First-principles data

Compound; Symmetry; Case; expt.; Method; Remark; Result
La3Cu2O7; I4/mmm; -; -; HSE06; doubtful: it includes the strain energy of another functional's geometry; ΔH_f -2.29 eV atom⁻¹
Na3SbF6; R3; -; -; PBEsol; -; mean atomic volume 14.5 Å3/atom
V2GaC; R-3m; -; -; PBEsol; -; "near-Fermi-level density of states (DOS, window half-width ≈ 0.2 eV) 0.606 states/eV per atom; avg. Fermi velocity v_F 3.201 10⁵ m/s"
TiV2Mn; Fm-3m; -; -; RPA@r²SCAN; -; ΔH_f -0.04 eV atom⁻¹
Sc3HfAg4; P4/mmm; -; -; PBEsol; -; "near-Fermi-level density of states (DOS, window half-width ≈ 0.2 eV) 0.999 states/eV per atom; Hill shear modulus 26.09 GPa; Young's modulus E in the Hill approximation 71.93 GPa; C11 109.4 GPa; C12 93.10 GPa; C13 91.43 GPa"
KIrSe2; R-3m; on the lattice of KIrS2; -; DD-r²SCANH; -; calculated band gap 1.97 eV
LuAu2; P6/mmm; -; -; rev-vdW-DF2; -; near-Fermi-level density of states (DOS, window half-width ≈ 0.4 eV) 0.558 states/eV per atom
CuGeOS; P4/nmm; -; -; PBEsol+DMFT; -; "largest long-lived d-shell local moment in the paramagnetic state 0.019 μB; largest instantaneous d-shell magnetic moment 0.481 μB; m*/m_band 1.018"
Ga4Al2As3Sb3; P3m1; +3% biaxial strain in the (0001) plane; -; HSE06; -; calculated band gap 0.23 eV
fluorite-type SiO2; -; -; SiO2 (P3121): volume 12.58 Å³/atom (diffraction); rev-vdW-DF2; -; mean atomic volume 8.0 Å3/atom
InGaAs2; Pmm2; -; -; HSE06; doubtful: it includes the strain energy of another functional's geometry; ΔH_f 0.05 eV atom⁻¹
CoAgAl; P3m1; -; -; PBEsol; without LO-TO splitting; maximum zone-center phonon frequency (no LO-TO splitting) 335 1/cm
La4Ti3O12; R-3; -; volume 12.33 Å³/atom (diffraction); PET-MAD-S 1.6+D3(BJ) (machine-learned potential); -; mean atomic volume 12.1 Å3/atom
KN3; R-3m; -; -; MACE-MPA-0 (machine-learned potential); -; "Hill shear modulus 6.02 GPa; Young's modulus E in the Hill approximation 16.75 GPa; C11 28.61 GPa; C12 17.07 GPa; C13 27.81 GPa; C33 65.81 GPa"
Bi2TeO6; Cmce; P = 9 GPa; -; r2SCAN; -; calculated band gap 2.23 eV
Ru2CoPtNi2; P4mm; -; -; r2SCAN; doubtful; ΔH_f 0.11 eV atom⁻¹